First-principles data

## intermetallic W2CuNiAl8 (P4/mmm)
DFT (PBE) results
theoretical band gap: 0.00 eV

## Ag2S (Pn-3m)
PBE+D3 results
remark: doubtful
K0: 55 GPa

## scandium copper gallium oxide (ScCu2GaO4) (P-3m1), using the ScCu2InO4 cell parameters
SevenNet-l3i5+D3(BJ) (machine-learned potential) results
remark: without LO-TO splitting
maximum zone-center phonon frequency (no LO-TO splitting): 674 cm-1

## In2GaSb3S9, 2D sheet
DFT (PBEsol) results
theoretical direct gap Eg,dir: 1.217 eV

## CrMn3Ge4 (R3), -3.6% uniaxial strain along [0001]
PET-OMat-S (machine-learned potential) results
energy difference ΔE with respect to the unstrained lattice: 12.00 meV atom⁻¹
uniaxial stress (tension positive): -7.503 GPa

## B32 lithium aluminide
DFT (PBE) results
N(E) within ~0.2 eV of EF: 0.177 states/eV per atom
mean carrier speed at the Fermi energy: 5.507 10⁵ m/s

## zirconium titanium oxide (ZrTi3O8) (C222), uniaxial strain ∥ [001]: -1.5%
rigid-ion Morse (force field) results
energy difference ΔE with respect to the unstrained lattice: 1.886 meV atom⁻¹
uniaxial stress (tension positive): -3.348 GPa

## indium gallium aluminum antimonide (InGaAl2Sb4) (Amm2)
DFT (PBEsol) results
remark: without LO-TO splitting
maximum zone-center phonon frequency (no LO-TO splitting): 317 cm-1

## palladium selenide (Pd4Se) (P-42_1c), -0.5% (001) biaxial strain
DFT (PBE) results
theoretical band gap: 0.00 eV
experiment: unstrained Pd4Se (P-421c): band gap 0 eV (a metal, no gap)

## In3GaAs2Sb2 (P-4m2)
DFT (PBE) results
remark: doubtful
c44: 29.96 GPa
Poisson's ratio (Hill): 0.296
estimated Vickers hardness (empirical correlation): 3.135 GPa
vL (polycrystal): 3.667 km/s
polycrystalline shear wave velocity: 1.973 km/s
θD^el: 207.8 K

## Cs2HfCl6 (caesium hafnium chloride) (Fm-3m), +3% (110) biaxial strain
DFT (PBEsol) results
density: 3.791 g/cm³
mean nearest-neighbor separation: 2.699 angstrom
shortest Hf nearest-neighbour distance: 2.439 angstrom
maximum distance from Hf to its first-shell neighbors: 2.446 angstrom
ε⊥ (normal to the (110) plane): -1.644 %
experiment: unstrained Cs2HfCl6 (Fm-3m): density 3.9 g/cm³ (single crystal)

## Mg2STe (P3m1)
PET-MAD-S 1.6+D3(BJ) (machine-learned potential) results
volume: 27.2 A^3/atom

## VS (Fm-3m)
DFT (LDA) results
remark: not the ground state
volume: 13.5 A^3/atom
experiment: VS (P63/mmc): volume 14.21 Å³/atom (diffraction)

## sodium lithium sulfide (Na3LiS4) (P3m1), -1% (0001) biaxial strain
DFT (LDA) results
theoretical band gap: 1.05 eV

## indium gallium aluminum nitride (InGaAlN3) (Cm)
DFT (PBE) results
me*: 0.15 m₀

## cubic sodium metaniobate
MACE-MPA-0 (machine-learned potential) results
volume: 12.9 A^3/atom
experiment: volume 12.24 Å³/atom (diffraction)

## intermetallic VFe6Co5 (Cmmm), [100]–[010] shear strain: +6.75%
revPBE results
remark: doubtful
N(E) within ~0.4 eV of EF: 0.772 states/eV per atom
spin polarization P close to the Fermi level: -43.31 %
maximum local spin moment: 2.825 μ_B

## BaSnHfTiO6 (F-43m)
DFT (r2SCAN) results
volume: 13.3 A^3/atom

## barium lead hafnium oxide (BaPbHf2O6) (Pmm2)
MACE-MPA-0 (machine-learned potential) results
wavenumber of the lowest-lying optical phonon at the Brillouin zone centre (negative if imaginary): 28.86 cm-1

## Gd3CSb (Pm-3m), [110]–[001] shear strain: +4.5%
DFT (PBE) results
maximum local spin moment: 6.836 μ_B
energy difference ΔE with respect to the unstrained lattice: 6.310 meV atom⁻¹
stress in shear: 1.851 GPa

## intermetallic TaWCo6 (P-6m2)
DFT (PBEsol) results
lattice constant a: 5.069 angstrom
lattice parameter c: 4.066 angstrom
density: 13.19 g/cm³
mean nearest-neighbor separation: 2.453 angstrom
shortest W nearest-neighbour distance: 2.533 angstrom
maximum distance from W to its first-shell neighbors: 2.535 angstrom

## SiO2 (P6222), +3% biaxial strain in the (10-10) plane, other dimensions held
DFT (PBEsol) results
theoretical band gap: 5.08 eV
experiment: unstrained SiO2 (amorphous, fused silica): band gap 9.0 eV (298 K)

## Pr3Mn7C2 (P-3m1)
DFT (PBE) results
volume: 15.0 A^3/atom

## cubic cobaltous oxide (Fm-3m)
MS2 results
remark: not the ground state
net magnetization: 1.33 Bohr magnetons per atom

## Cu3Ti-type Cu3Sn, +0.75% (001) biaxial strain
RPBE results
theoretical band gap: 0.00 eV
experiment: unstrained Cu3Sn (phase not stated): band gap 0 eV (a metal, no gap)

## BaMnSe2 (R-3m), at 6 GPa
revPBE results
maximum local spin moment: 4.305 μ_B

## RbNa3O2 (P6/mmm)
r2SCAN+D3(BJ) results
remark: doubtful: the gap is so narrow that the bands may be inverted
direction-averaged hole mass mh (harmonic mean): 0.887 m₀

## CuSiSb2 (P4/mmm), under 2 GPa
PW91+SOC results
remark: doubtful
mean carrier speed at the Fermi energy: 9.537 10⁵ m/s

## Zn3STe2 (C222), +2.4% (001) biaxial strain
AM05 results
direction-averaged hole mass mh (harmonic mean): 0.222 m₀
energy difference ΔE with respect to the unstrained lattice: 6.124 meV atom⁻¹
average in-plane normal stress (+ tensile, − compressive): 1.638 GPa

## KCoF3 (P4/mmm), +1.6% uniaxial strain along [110]
DFT (PBEsol) results
lattice constant a: 4.019 angstrom
lattice parameter c: 8.092 angstrom
density: 3.940 g/cm³
mean nearest-neighbor separation: 2.172 angstrom
shortest F nearest-neighbour distance: 2.010 angstrom
maximum distance from F to its first-shell neighbors: 2.023 angstrom
experiment: unstrained KCoF3 (perovskite, Pm-3m): density 3.82 g/cm³

## Os2Se3Te (P3m1)
DFT (PBE) results
remark: doubtful: it includes the strain energy of another functional's geometry
heat of formation: 0.24 eV per atom

## cubic AlV2O4, starting from the Imma phase
DFT (LDA) results
remark: not the ground state; doubtful: the cell's symmetry or starting geometry may have kept it from a lower structure
maximum local spin moment: 0.000 μ_B
total energy with respect to the Fd-3m structure: -0.03 meV atom⁻¹